Computed values

[r2SCAN] wolframite-type NiMoO4, +2% biaxial strain in the (010) plane (remark: not the ground state): volume = 10.7 Å^3/atom
[r2SCAN] monoclinic HfZr2Zn3Al6 (space group C2/m): volume = 16.6 Å^3/atom
[r²SCAN+SOC] tetragonal Zr4PtGe (space group I422): volume = 20.2 Å^3/atom
[MS2] hexagonal MoN (space group P6_3/mmc), -0.75% uniaxial strain along [0001]: volume = 9.9 Å^3/atom [measured: unstrained MoN (P63mc): volume = 10.01 Å³/atom (diffraction)]